First-principles data

ordered Mg0.25Cd0.375Hg0.375O (Pm); LDA; computed smallest valence-to-conduction band gap at the same k-point 0.149 eV
orthorhombic ZnSiN2 (Pna21), -3% uniaxial strain along [010]; HSE06@PBE; computed smallest valence-to-conduction band gap at the same k-point 5.246 eV
rock-salt LiCl (Fm-3m), at 6 GPa; PBE0; computed smallest valence-to-conduction band gap at the same k-point 9.437 eV [experiment: LiCl (NaCl structure, Fm-3m) at ambient pressure: band gap = 9.4 eV]
Sr2HfPbO6 (P4/mmm); HSE06; computed smallest valence-to-conduction band gap at the same k-point 2.318 eV
ZnV2O6 (C2); PBEsol; computed smallest valence-to-conduction band gap at the same k-point 2.637 eV [experiment: ZnV2O6 (C2/m): smallest direct gap = 2.6 eV (powder, diffuse reflectance)]
ordered Hf0.25Zr0.5Ti0.25O2 (Pm), (001)-plane biaxial strain: +2.4%; PBEsol; computed smallest valence-to-conduction band gap at the same k-point 3.072 eV
Hg2CdTe3 (C2); PBEsol; computed smallest valence-to-conduction band gap at the same k-point 0.756 eV
CsKO (F-43m); r2SCAN; computed smallest valence-to-conduction band gap at the same k-point 2.823 eV
Sn2SbS2I3 (Cmc21); HSE06@PBE; computed smallest valence-to-conduction band gap at the same k-point 1.280 eV [experiment: Sn2SbS2I3 (orthorhombic, Cmcm): band gap = 1.77 eV]
ordered CdS0.75Se0.25 (P3m1), (0001)-plane biaxial strain: -0.5%; PBE; computed smallest valence-to-conduction band gap at the same k-point 0.721 eV
HfO2 (P-3m1); PBE+D3(BJ); computed smallest valence-to-conduction band gap at the same k-point 4.921 eV [experiment: HfO2 (phase not stated): smallest direct gap = 5.9 eV]
Ba3ZrSn2O9 (P4/mmm), at a pressure of 2 GPa; HSE06@PBE; computed smallest valence-to-conduction band gap at the same k-point 3.603 eV
SnSi2O6 (C222), on the lattice of GeSi2O6; PBEsol+SOC; computed smallest valence-to-conduction band gap at the same k-point 3.399 eV
Bi2PbSnO6 (Pmm2); PBE; computed smallest valence-to-conduction band gap at the same k-point 1.065 eV
Ga2NP (P-4m2); GW (G₀W₀@PBE); computed smallest valence-to-conduction band gap at the same k-point 1.076 eV
ZnGeBr5Cl, two-dimensional structure; PBEsol; computed smallest valence-to-conduction band gap at the same k-point 1.642 eV
ordered Cs0.5Rb0.5Br4 (Pc); LDA; computed smallest valence-to-conduction band gap at the same k-point 1.797 eV
cubic CdF2, +2.4% equibiaxial strain in (111), other strain components zero; GW (G₀W₀@LDA); computed smallest valence-to-conduction band gap at the same k-point 6.071 eV [experiment: unstrained CdF2 (Fm-3m): smallest direct gap = 8.7 eV]
InGa2N3 (Cm); HSE06@PBE; computed smallest valence-to-conduction band gap at the same k-point 1.675 eV
ordered AgTa0.5Nb0.5O3 (R3); PBE; computed smallest valence-to-conduction band gap at the same k-point 2.092 eV
NbVO5 (Cm); PW91; computed smallest valence-to-conduction band gap at the same k-point 2.014 eV
ordered Al0.75Ga0.25N (Pm-3m); GW (G₀W₀@PBEsol); computed smallest valence-to-conduction band gap at the same k-point 3.539 eV [experiment: Al0.75Ga0.25N (alloy, wurtzite, P63mc): band gap = 5.25 eV (film, 300 K, deep-UV photoluminescence)]
CsRbHfF6 (P3m1); GW (G₀W₀@PBE); computed smallest valence-to-conduction band gap at the same k-point 10.71 eV
NaAg4Br5 (C2/m), (001)-plane biaxial strain: +2.4%; GFN1-xTB (tight binding); computed smallest valence-to-conduction band gap at the same k-point 2.225 eV